Simulation summary

HSE06 gives magnesium germanium nitride (11$\bar{2}$0) (space group P3m1) (t$_{film}$ = 6.5 Å) an EA of 3.68 eV.
PBE predicts that Ru$_2$WZr$_3$Si$_3$ (0 1 0) (space group Amm2) (t$_{film}$ = 17.8 Å) has an avg. NN distance r$_{NN}$ of 2.579 Å, a height difference between the highest and lowest nuclei in the film of 16.43 Å and a shortest nearest-neighbor distance of 2.405 Å.
HSE06@PBE predicts that cesium hexafluorosilicate (1 1 0) (space group Fm$\bar{3}$m) (t$_{film}$ = 9.4 Å) has a calculated energy band gap of 8.41 eV.
PET-OMat-S (machine-learned potential) predicts that V$_2$BiLuO$_8$ (space group I$\bar{4}$) has a bulk modulus B of 138 GPa.
PBEsol gives a (111) thin film of ZnPt$_3$ (thickness t ≈ 9 Å) a unit-cell parameter a of 5.472 Å, an avg. NN distance r$_{NN}$ of 2.702 Å and an out-of-plane distance between the outermost atoms of 6.816 Å.
PBEsol predicts that In$_2$Pt$_3$ (0001) (space group P6$_3$/mmc) (t$_{film}$ = 20.6 Å) has a work function Φ of 4.90 eV.
PBEsol gives TiHfSr$_2$O$_6$ (space group P4mm) a static ε$_r$ of 61.9. Measurements on SrHf0.5Ti0.5O3 (alloy) find a static permittivity of 62.8 (epitaxial film, grown at 750 °C).
HSE06@PBE predicts that cesium cadmium bromide (space group P6$_3$/mmc) has a calculated energy band gap of 4.01 eV. In the lab, it shows an optical gap of 4.1 eV (experimental value quoted from earlier work).